| crystal | symmetry | system | method | remark | result | experiment |
|---|---|---|---|---|---|---|
| trigonal GaIn2N6Sc3 | P3m1 | - | DFT (r2SCAN) | - | hole effective mass (harmonic mean over directions) 0.696 m0 | - |
| trigonal Al3Fe2 | P-3m1 | in the unit cell of Fe2Ga3 | WC | - | electronic DOS in a window of about ±0.2 eV centered on the Fermi energy 0.757 states/eV per atom; spin polarisation in the vicinity of the Fermi level -52.84 %; largest local spin magnetic moment μ_spin 1.762 μB | - |
| Y4TiAl5 | P4/mmm | - | DFT-PBEsol | - | E_f -0.39 eV per atom | - |
| cubic Ba3Cl3P | Pm-3m | - | PBEsol+D3(BJ)+SOC | - | conduction-band effective mass 0.39 m0 | - |
| orthorhombic HfRh | Pmma | - | DFT (r2SCAN) | - | crystal density 13.56 g/cm³; mean distance to the closest neighbouring atom 2.781 angstrom; cell parameter a 4.622 angstrom; b 3.084 angstrom; unit-cell edge length c 4.836 angstrom; mean bond length between the Rh site and its 12 nearest neighbours 2.918 angstrom | - |
| orthorhombic CGe2Si5 | Pmm2 | - | hybrid DFT (HSE06) | - | E_f 0.20 eV per atom | - |
| CaHN | I4mm | - | DFT (r2SCAN) | doubtful: two programs disagree under PBEsol | Δn (n_e − n_o) -0.036 | - |
| MgCu2SiS4 | Pmn21 | +1.5% biaxial strain in the (001) plane, other dimensions held | DFT-PBEsol | - | min. optical phonon freq. at Γ (imag. as negative) 59.77 cm^-1; one-third of the trace of the high-frequency dielectric tensor 6.865; direction-averaged n(0) 2.620 | - |
| trigonal Au2Cu2SrY | P-3m1 | - | DFT-PBEsol | - | electronic DOS in a window of about ±0.2 eV centered on the Fermi energy 0.595 states/eV per atom; G_H 19.88 GPa; polycrystalline Young's modulus (Hill) 54.45 GPa; elastic tensor component C11 115.0 GPa; elastic tensor component C12 84.83 GPa; elastic tensor component C13 45.41 GPa | - |
| cubic N4Ta2Zn | Fd-3m | - | hybrid DFT (HSE06) | - | atomic volume 11.9 Å³ per atom | - |
| orthorhombic GdInPd2 | Immm | - | PBEsol+U | - | net spin moment 1.82 μB per atom | - |
| Zr3Ir6FeCo2 | C2/m | - | hybrid DFT (HSE06) | not the ground state; doubtful: the cell isn't fully relaxed | net spin moment 0.76 μB per atom | - |
| monoclinic ordered LaGaTe0.5Se1.5 | Pm | - | r2SCAN+SOC | - | E_f -1.51 eV per atom | - |
| orthorhombic PdSe2 | Pbca | - | rev-vdW-DF2 | - | atomic volume 20.6 Å³ per atom | volume = 21.20 Å³/atom (diffraction) |
| In2AlGaP3As | Cm | -0.5% biaxial strain in the (010) plane | DFT (r2SCAN) | without LO-TO splitting | ω_max(Γ) 402 cm^-1 | - |
| tetragonal IrTaV2 | P42/mmc | - | PET-MAD-S 1.6 (machine-learned potential) | - | G_H 101.1 GPa; polycrystalline Young's modulus (Hill) 263.4 GPa; elastic tensor component C11 407.7 GPa; elastic tensor component C12 143.9 GPa; elastic tensor component C13 130.3 GPa; elastic tensor component C33 379.5 GPa | - |
| CaSrGaSi | Amm2 | - | mBEEF | doubtful | average band velocity magnitude at E_F 4.241 10⁵ m/s | - |
| monoclinic CsScSe2 | C2/c | - | PET-OMAD-S (machine-learned potential) | - | bulk modulus 11 GPa | - |
| orthorhombic AuB2Zr2 | Cmmm | - | DFT (r2SCAN) | - | atomic volume 14.3 Å³ per atom | - |
| tetragonal GaLiMg2S4 | I-42m | - | DFT (r2SCAN) | - | min. optical phonon freq. at Γ (imag. as negative) 125.8 cm^-1; one-third of the trace of the high-frequency dielectric tensor 4.088; direction-averaged n(0) 2.022; Δn (n_e − n_o) 0.029 | - |
| Fe2Co3Si | P-3m1 | - | HSEsol | - | min. optical phonon freq. at Γ (imag. as negative) 215.5 cm^-1 | - |
| ScAsO4 | Pbcn | - | GW (G0W0 from r2SCAN) | - | theoretical bandgap energy 6.26 eV | - |
| monoclinic ordered Ti2P0.5As0.5Bi | P2/m | - | DFT-PBEsol | - | theoretical bandgap energy 0.00 eV | - |
| La4Ir4NiPd | C2/m | - | DFT (r2SCAN) | - | crystal density 11.55 g/cm³; mean distance to the closest neighbouring atom 2.713 angstrom; cell parameter a 9.634 angstrom; b 5.645 angstrom; unit-cell edge length c 8.895 angstrom; conventional-cell β 117.7 degrees | - |
| WPtNi2 | I-4m2 | - | DFT-PBEsol | - | elastic-constant Debye temperature T_D 378.4 K | - |
| Ag3NbSeTe3 | R3m | - | HLE17 | - | conduction-band effective mass 0.50 m0 | - |
| cubic Fe4HfRu | F-43m | - | AM05 | - | electronic DOS in a window of about ±0.2 eV centered on the Fermi energy 1.065 states/eV per atom; spin polarisation in the vicinity of the Fermi level -22.91 %; largest local spin magnetic moment μ_spin 2.276 μB | - |
| antifluorite Li2O | - | under biaxial strain of -4.5% in the (110) plane, other dimensions fixed | HSE06+BSE | - | lowest direct exciton binding energy 1.022 eV; spectral position of the lowest-energy bright exciton 6.774 eV; n at 589 nm including e–h interaction 1.808 | unstrained Li2O (Fm-3m): refractive index = 1.644 (at 589.3 nm, 293 K) |
| defect chalcopyrite Ga2Se4Zn | - | - | DFT-PBEsol | - | atomic volume 23.5 Å³ per atom | - |
| cubic NiPd | Pm-3m | - | DFT (r2SCAN) | - | atomic volume 12.9 Å³ per atom | - |
| tetragonal Ag2BeS4Sn | I-42m | - | DFT (r2SCAN) | without LO-TO splitting | ω_max(Γ) 540 cm^-1 | - |
| Sr2SnS4 | Ama2 | - | DFT (r2SCAN) | - | atomic volume 27.3 Å³ per atom | volume = 26.61 Å³/atom (diffraction) |